We ran AM05 on Rh at the Al position (4-fold site) in orthorhombic Ca2Al2O5 (Ima2) (1 of 8 replaced) and found that its computed largest gap near E_F is 1.804 eV and its computed E_LUMO − E_HOMO is 0.099 eV.
We ran r2SCANh on hexagonal LaH3O3 (P63/m) and found that its computed largest gap near E_F is 5.111 eV and its computed E_LUMO − E_HOMO is 5.111 eV.
We ran HSE on F at the O position in rhombohedral Sr3NiPbO6 (R-3c) (1 of 24 replaced) and found that its computed largest gap near E_F is 1.177 eV, its computed E_LUMO − E_HOMO is 0.789 eV, its total spin moment m_s of the cell is 9 Bohr magnetons and its largest on-site spin moment is 1.704 Bohr magnetons.
We ran LDA on Cs at the Ba position in monoclinic BaC2 (C2/c) (25% Cs doping) and found that its computed largest gap near E_F is 2.222 eV and its computed E_LUMO − E_HOMO is 0.000 eV.
When a neutral Zn-site vacancy (site 1 of 6) in rhombohedral MgZn6O7 (R3m) (42 atoms per supercell) is calculated with PBE0 (remark: doubtful: the run may have ended in a false, metastable or unconverged electronic or spin state), the computed largest gap near E_F is 1.484 eV.
As measured, undoped AgGaO2 (3-layer polytype, R-3m) has a band gap of 2.5 eV (powder, diffuse reflectance). We ran HISS on Fe at the Ga position in alpha-AgGaO2 (R-3m) (1 of 13 replaced) and found that its computed largest gap near E_F is 2.948 eV, its computed E_LUMO − E_HOMO is 2.948 eV, its total spin moment m_s of the cell is 5 Bohr magnetons and its largest on-site spin moment is 4.241 Bohr magnetons.
In experiments on Sn2TiO4 (P42/mbc), the optical gap is 1.5 eV (roughly, the onset of the photovoltage, at an unstated temperature, by surface photovoltage spectroscopy, on a powder). When Sn2TiO4 (P42/mbc) is calculated with vdW-DF-C09, the computed largest gap near E_F is 1.091 eV and the computed E_LUMO − E_HOMO is 1.091 eV.
When trigonal Cd3Zn3Se5Te (P3m1) is calculated with optB88-vdW, the computed largest gap near E_F is 0.478 eV and the computed E_LUMO − E_HOMO is 0.478 eV.
We ran HSE06+D3(BJ) on Ge at the C position in rhombohedral Y2CBr2 (R-3m) (1 of 7 replaced) and found that its computed largest gap near E_F is 1.210 eV and its computed E_LUMO − E_HOMO is 1.210 eV.
We ran DD-RSH-CAM on rhombohedral Rb3NbSe3Te (R3m) and found that its computed largest gap near E_F is 3.404 eV and its computed E_LUMO − E_HOMO is 3.404 eV.
We ran r2SCANh on Ca at the Ba position in hexagonal BaNiO3 (P63mc) (1 of 6 replaced) and found that its computed largest gap near E_F is 2.865 eV and its computed E_LUMO − E_HOMO is 2.865 eV.
Experimentally, undoped LiO (P63/mmc) has an optical gap of 3.0 eV (powder, 295 K, UV/Vis diffuse reflectance). When Co substituting for Li (site 1 of 2) in hexagonal LiO (P63/mmc) (1 in 36) is calculated with DD-r2SCANH, the computed largest gap near E_F is 4.503 eV, the computed E_LUMO − E_HOMO is 4.503 eV, the total spin moment m_s of the cell is 2 Bohr magnetons and the largest on-site spin moment is 1.938 Bohr magnetons.